Calculated properties

## InGaNAs [Pmm2]
BLYP results
volume: 20.9 A^3/atom

## ZrSnSi4C2Ge4 [Pmm2], 2 + 2 superlattice
DFT-PBEsol results
E_f: 0.23 eV/atom

## MgSiN2 (magnesium silicon nitride) [P3m1]
GW (G0W0@PBE) results
calculated bandgap energy: 3.15 eV
experiment: MgSiN2 (wurtzite-type superstructure, orthorhombic, Pna21): band gap = 5.6 eV (powder, X-ray absorption and emission spectroscopy)

## CdHgZn2Se2Te2 [Pm], 1 + 1 superlattice
Stillinger-Weber (force field) results
arithmetic mean of the Voigt and Reuss shear moduli: 23.42 GPa
Hill-averaged Young's modulus: 61.35 GPa
isotropic Poisson ratio (VRH): 0.310
polycrystalline longitudinal sound velocity: 3.669 km/s
transverse wave speed cT in a polycrystalline solid: 1.925 km/s
Debye characteristic temperature from elastic data: 210.7 K

## MnFeNi2 [I4/mmm]
DFT-PBEsol results
density of states N(E) averaged over approximately EF ± 0.4 eV: 1.086 states/eV per atom
spin polarization around the Fermi energy: -30.04 %
largest atomic spin magnetic moment: 3.224 μB

## Cd2MgZnAs2I2 [Pm], superlattice with a 1 + 1 repeat
AM05 results
volume: 32.9 A^3/atom

## CuAgIn2S4 [P-4m2], superlattice with a 1 + 1 repeat
MACE-MPA-0+D3(BJ) (machine-learned potential) results
E_f: -0.51 eV/atom

## BiSbSe3, 2D slab
DFT-r2SCAN results
calculated minimum direct band gap: 1.279 eV

## Bi2Te3 (bismuth telluride), 2D slab, bilayer, 0° twist, Te atop Te
r2SCAN+rVV10 results
interlayer binding energy of the bilayer: 0.160 J/m^2

## Co4Mn2TiSb [P4/mmm], superlattice with a 1 + 1 repeat
DFT-PBEsol results
density of states N(E) averaged over approximately EF ± 0.4 eV: 0.445 states/eV per atom
spin polarization around the Fermi energy: 23.84 %
largest atomic spin magnetic moment: 3.407 μB

## InS (indium monosulfide), 2D slab
HSE06@PBE results
electron affinity: 4.25 eV

## Nb6IrAu [Pm-3], superlattice with a 1 + 1 repeat
DFT-PBE results
density of states N(E) averaged over approximately EF ± 0.4 eV: 0.910 states/eV per atom

## Ta2NbVC2 [P3m1], superlattice with a 2 + 2 repeat
revPBE results
volume: 13.5 A^3/atom

## Cd2AsBr, 2D slab
DFT-HSE06 results
calculated minimum direct band gap: 0.632 eV

## NiRuSi4 [P4/mmm], 1 + 1 superlattice
DFT-PBE results
density of states N(E) averaged over approximately EF ± 0.4 eV: 0.350 states/eV per atom

## BiSbSe2Te, sheet, two layers, turned 180°, Se over Se
revPBE+D3(BJ) results
electron affinity: 4.45 eV

## ZrSnSe2S2 [Cm], superlattice with a 1 + 1 repeat
DFT (LDA) results
remark: doubtful: it includes the strain energy of another functional's geometry
E_f: -0.90 eV/atom

## fluorite-type strontium chloride
DFT-HSE06 results
calculated bandgap energy: 6.52 eV
experiment: band gap = 7.5 eV

## VPO3, 2D slab, two monolayers stacked with a 180° twist, oxygen above oxygen
PBE+D3(BJ) results
remark: doubtful: the cells may be in different spin or electronic states, so their differences needn't come from the stated change
interlayer binding energy of the bilayer: -0.881 J/m^2

## ZrNbN2 [P4/mmm]
DFT-PBE results
volume: 11.4 A^3/atom

## HfScV2Al4Sb4 [C222], 1 + 1 superlattice
DFT-PBEsol results
E_f: -0.20 eV/atom

## ordered Ga0.5Al0.5N [Pmc21]
DFT-PBE results
orientationally averaged effective hole mass (harmonic average): 0.596 m₀

## Fe2SbTe [P-6m2]
DFT-PBEsol results
volume: 16.8 A^3/atom

## GaSe (gallium selenide), 2D slab
r2SCAN+D3(BJ) results
remark: doubtful: it includes the strain energy of another functional's geometry
E_f: -0.63 eV/atom